Computed values

Experimentally, unstrained C4H4O2 (P21) has a volume of 10.73 Å³/atom (262 K, diffraction). Calculations on monoclinic C4H4O2 (P21) (+1% biaxial strain in the (001) plane) with r²SCAN+D3(BJ) yield a V/N of 10 Å^3/atom.
Calculations on monoclinic NaHg2InS4 (Cm) with PBEsol yield a V/N of 26 Å^3/atom.
With r²SCAN, we obtain for Mg2TiO4 (Imma) (at 8 GPa) a V/N of 10 Å^3/atom.
With HISS, we obtain for LaTlS2 (R-3m) a V/N of 29 Å^3/atom.
Calculations on monoclinic InGaAl6Sb8 (Cm) with PBEsol yield a V/N of 30 Å^3/atom.
With PBEsol, we obtain for tetragonal Fe2ZnSi (P4/mmm) a V/N of 11 Å^3/atom.
With r²SCAN, we obtain for tetragonal CuMoFe2Pt4 (P4/mmm) a V/N of 14 Å^3/atom.
Calculations on tetragonal CdHg2ZnTe4 (I-4) (+1.6% biaxial strain in the (001) plane) with SevenNet-l3i5 (machine-learned potential) yield a V/N of 35 Å^3/atom.
Experimentally, unstrained TaC (Fm-3m) has a volume of 11.04 Å³/atom (diffraction). Calculations on B1 tantalum carbide (+0.8% biaxial strain in the (001) plane) with MACE-MPA-0 (machine-learned potential) yield a V/N of 11 Å^3/atom.
Calculations on CsCl-type rhodium aluminide (+2% biaxial strain in the (110) plane) with PET-MAD-S 1.6 (machine-learned potential) yield a V/N of 14 Å^3/atom.
Calculations on orthorhombic ScAl4N5 (Imm2) with PET-OMAD-S (machine-learned potential) yield a V/N of 11 Å^3/atom.
With r²SCAN-L, we obtain for trigonal Cu2SnSTe2 (P3m1) a V/N of 22 Å^3/atom.
With r²SCAN+D3(BJ), we obtain for monoclinic Sb4As2TeS3 (Cm) (+0.8% uniaxial strain along [010]) a V/N of 26 Å^3/atom.
With PET-MAD-S 1.6 (machine-learned potential), we obtain for tetragonal Y2ZrIr3 (P4/mmm) (+2% biaxial strain in the (001) plane) a V/N of 20 Å^3/atom.
With r²SCAN, we obtain for triclinic ReWCr10 (P-1) (+3% biaxial strain in the (001) plane) a V/N of 13 Å^3/atom.
When C16H30Si2 (P-1) at ambient pressure is measured, the volume is 9.78 Å³/atom (178 K, diffraction). Calculations on triclinic C16H30Si2 (P-1) (at 2 GPa) with PET-OMAD-S+D3(BJ) (machine-learned potential) yield a V/N of 7 Å^3/atom.
Calculations on trigonal Sc2CI2 (P-3m1) (-1% biaxial strain in the (0001) plane) with rev-vdW-DF2 yield a V/N of 23 Å^3/atom.
Calculations on tetragonal Gd2Pt5Si2 (P4/mmm) with r²SCAN yield a V/N of 17 Å^3/atom.
Calculations on orthorhombic Fe3CoPtNi7 (Pmmm) (+1% biaxial strain in the (001) plane) with HSE06 yield a V/N of 12 Å^3/atom.
As measured, GeO2 (P42/mnm) has a volume of 9.26 Å³/atom (diffraction). With PBEsol+D3(BJ), we obtain for fluorite-type germanium dioxide a V/N of 9 Å^3/atom.
With MS1, we obtain for tetragonal NbRu3 (I4/mmm) a V/N of 14 Å^3/atom.
With PBEsol, we obtain for rhombohedral Ti2Si5C7 (R3m) (-1.5% biaxial strain in the (0001) plane) a V/N of 11 Å^3/atom.
With PBEsol, we obtain for tetragonal Ba2YFe3O8 (P4/mmm) (remark: doubtful) a V/N of 12 Å^3/atom.
Calculations on anti-Ruddlesden–Popper Ca4As2O (I4/mmm) (+1.5% biaxial strain in the (100) plane) with PBEsol yield a V/N of 23 Å^3/atom.
Calculations on rhombohedral Zn6SnSSe6 (R3m) with r²SCAN yield a V/N of 26 Å^3/atom.
Calculations on rhombohedral HfZn3Ga3 (R-3m) (-1% biaxial strain in the (0001) plane) with PET-MAD-S 1.6 (machine-learned potential) yield a V/N of 18 Å^3/atom.
Calculations on Hg3STe2 (Imm2) with PET-OMAD-S (machine-learned potential) yield a V/N of 31 Å^3/atom.
Calculations on tetragonal Pt5Co2Sn (I4/mmm) with HSE06 yield a V/N of 15 Å^3/atom.
With PBEsol, we obtain for KBaP (F-43m) a V/N of 36 Å^3/atom.
With PBEsol, we obtain for CrCu5 (Cmmm) a V/N of 12 Å^3/atom.
Calculations on orthorhombic TaNbNi2Si2 (Pmn21) with r²SCAN yield a V/N of 13 Å^3/atom.
With SevenNet-0 (machine-learned potential), we obtain for rhombohedral Pd2Fe3Ni2 (R3m) a V/N of 13 Å^3/atom.